DFT results

Task: estimate the DFT-LDA result for In3Sb (Pmm2) (-2.4% isotropic strain within the (100) plane) (remark: doubtful).
Answer: density of states within about 0.2 eV of the Fermi level 0.497 states/eV per atom, mean Fermi velocity 8.090 10⁵ m/s and energy relative to the unstrained cell 9.660 meV/atom

Task: estimate the MS2 result for MoReS2Te2 (P-6m2).
Answer: density of states within about 0.2 eV of the Fermi level 0.429 states/eV per atom

Q: What does WC give for La2SbO2 (I4/mmm)?
A: The density of states within about 0.2 eV of the Fermi level is 0.177 states/eV per atom.

Task: estimate the RPBE result for Nb3VN4 (P-6m2).
Answer: density of states within about 0.2 eV of the Fermi level 0.143 states/eV per atom

Task: estimate the DFT (PBEsol) result for CoCuMo2 (P4/mmm).
Answer: density of states within about 0.2 eV of the Fermi level 1.000 states/eV per atom, mean Fermi velocity 3.499 10⁵ m/s, Drude plasma energy (along c) 4.337 eV, resistivity times mean free path, ρλ (mean over directions) 6.399 10⁻¹⁶ Ω m², resistivity times mean free path, ρλ (in the basal plane) 5.277 10⁻¹⁶ Ω m² and resistivity times mean free path, ρλ (along c) 11.13 10⁻¹⁶ Ω m²

Task: estimate the DFT (PBEsol) result for CrS2 (chromium disulfide) (P-3m1).
Answer: density of states within about 0.2 eV of the Fermi level 0.658 states/eV per atom, mean Fermi velocity 2.716 10⁵ m/s, spin polarisation near the Fermi level 85.64 % and largest spin moment on one atom 2.220 μB

Q: What does LAK give for GePb3C4 (R3m) (under 15 GPa pressure)?
A: The density of states within about 0.2 eV of the Fermi level is 0.142 states/eV per atom.

Experimentally, NiO (Fm-3m) has an ordered moment of 1.9 μB (for Ni).
Task: estimate the rSCAN result for zinc-blende NiO (F-43m).
Answer: density of states within about 0.2 eV of the Fermi level 0.737 states/eV per atom, mean Fermi velocity 2.035 10⁵ m/s, spin polarisation near the Fermi level -99.98 % and largest spin moment on one atom 1.628 μB

Task: estimate the WC result for CdPbO3 (R32) (remark: doubtful).
Answer: density of states within about 0.2 eV of the Fermi level 0.063 states/eV per atom

Q: What does vdW-DF2 give for Ca2Ag3Ga3 (Pm) (+3% biaxial strain in the (010) plane)?
A: The density of states within about 0.2 eV of the Fermi level is 0.509 states/eV per atom.

Q: What does BLYP give for TiFeO3 (R3c) (remark: not the ground state; doubtful)?
A: The density of states within about 0.2 eV of the Fermi level is 0.459 states/eV per atom and the spin polarisation near the Fermi level is -100 %.

Task: estimate the AM05 result for PtNiSi2 (Pmn21) (+1.6% biaxial strain in the (100) plane, other dimensions held).
Answer: density of states within about 0.2 eV of the Fermi level 0.317 states/eV per atom

Task: estimate the DFT (PBEsol) result for beta-strontium disilicide (I41/amd) (+0.75% isotropic strain within the (001) plane).
Answer: density of states within about 0.2 eV of the Fermi level 0.283 states/eV per atom, energy relative to the unstrained cell 0.780 meV/atom and mean in-plane stress, positive in tension 0.810 GPa

Q: What does DFT (PBEsol) give for NbCo2 (Fd-3m) (+1% isotropic strain within the (111) plane)?
A: The density of states within about 0.2 eV of the Fermi level is 1.586 states/eV per atom, the energy relative to the unstrained cell is 3.573 meV/atom and the mean in-plane stress, positive in tension is 4.848 GPa.

Q: What does DFT-LDA give for V3BiSb (R-3m) (+0.5% isotropic strain within the (0001) plane)?
A: The density of states within about 0.2 eV of the Fermi level is 1.094 states/eV per atom.

Task: estimate the DFT (PBE) result for AgSn2 (P6/mmm) (under 4 GPa pressure).
Answer: density of states within about 0.2 eV of the Fermi level 0.400 states/eV per atom

Task: estimate the r2SCAN meta-GGA result for Fe2Co4PbSi (R-3m) (+1% isotropic strain within the (0001) plane).
Answer: density of states within about 0.2 eV of the Fermi level 0.410 states/eV per atom, spin polarisation near the Fermi level -21.15 % and largest spin moment on one atom 3.063 μB

Q: What does rSCAN give for WGe (P-6m2)?
A: The density of states within about 0.2 eV of the Fermi level is 0.279 states/eV per atom and the mean Fermi velocity is 5.078 10⁵ m/s.

Task: estimate the PBE+D3 result for InGaNAs (P3m1) (+2.4% biaxial strain in the (0001) plane).
Answer: density of states within about 0.2 eV of the Fermi level 0.280 states/eV per atom and mean Fermi velocity 3.843 10⁵ m/s

Q: What does PW91 give for Sr2TiNbO6 (I4/m)?
A: The density of states within about 0.2 eV of the Fermi level is 0.214 states/eV per atom.

Task: estimate the DFT (PBEsol) result for Ni4SiGe3 (Pm) ([001], [010] shear strain component = +2.4%).
Answer: density of states within about 0.2 eV of the Fermi level 0.277 states/eV per atom, energy relative to the unstrained cell 2.073 meV/atom and shear stress 2.170 GPa

Task: estimate the DFT (PBEsol) result for CoRu2 (P-3m1).
Answer: density of states within about 0.2 eV of the Fermi level 1.365 states/eV per atom, mean Fermi velocity 3.908 10⁵ m/s, spin polarisation near the Fermi level 1.48 %, largest spin moment on one atom 0.934 μB, Drude plasma energy (mean over directions) 7.940 eV and Drude plasma energy (in the basal plane) 8.413 eV

Q: What does r2SCAN meta-GGA give for Ir (iridium)?
A: The density of states within about 0.2 eV of the Fermi level is 0.882 states/eV per atom and the mean Fermi velocity is 8.178 10⁵ m/s.

Q: What does LAK give for In2AsSb (C222) (-1.5% uniaxial deformation along [100])?
A: The density of states within about 0.2 eV of the Fermi level is 0.391 states/eV per atom.

Task: estimate the r2SCAN meta-GGA result for In2AsF (P4/nmm).
Answer: density of states within about 0.2 eV of the Fermi level 0.238 states/eV per atom

Q: What does r2SCAN+rVV10 give for Ta2S5 (P2/m) (under 3 GPa pressure)?
A: The density of states within about 0.2 eV of the Fermi level is 0.469 states/eV per atom.

Q: What does WC give for InGa3N4 (Pm-3m)?
A: The density of states within about 0.2 eV of the Fermi level is 0.075 states/eV per atom.

As measured, PdPb2 (I4/mcm) at ambient pressure has a melting point of 735 K.
Q: What does DFT (PBEsol) give for PdPb2 (I4/mcm) (at 0.5 GPa)?
A: The density of states within about 0.2 eV of the Fermi level is 0.487 states/eV per atom and the melting point is 782.2 K.

Task: estimate the DFT (PBE) result for PbCaRu2O6 (I-42m).
Answer: density of states within about 0.2 eV of the Fermi level 0.569 states/eV per atom, spin polarisation near the Fermi level -39.02 % and largest spin moment on one atom 1.186 μB

Q: What does DFT (PBE) give for MnCoNi2 (Pmmm) (-0.8% isotropic strain within the (001) plane) (remark: not the ground state)?
A: The density of states within about 0.2 eV of the Fermi level is 0.956 states/eV per atom, the mean Fermi velocity is 2.593 10⁵ m/s, the spin polarisation near the Fermi level is -20.80 %, the largest spin moment on one atom is 3.139 μB, the energy relative to the unstrained cell is 1.819 meV/atom and the mean in-plane stress, positive in tension is -2.761 GPa.

Task: estimate the DFT-LDA result for ZrAl2Pb (Pmm2).
Answer: density of states within about 0.2 eV of the Fermi level 0.469 states/eV per atom

Q: What does DFT (PBEsol) give for MnTaC2 (Amm2) (in the unit cell of MnVC2)?
A: The density of states within about 0.2 eV of the Fermi level is 0.560 states/eV per atom, the mean Fermi velocity is 3.545 10⁵ m/s, the spin polarisation near the Fermi level is -13.05 % and the largest spin moment on one atom is 0.406 μB.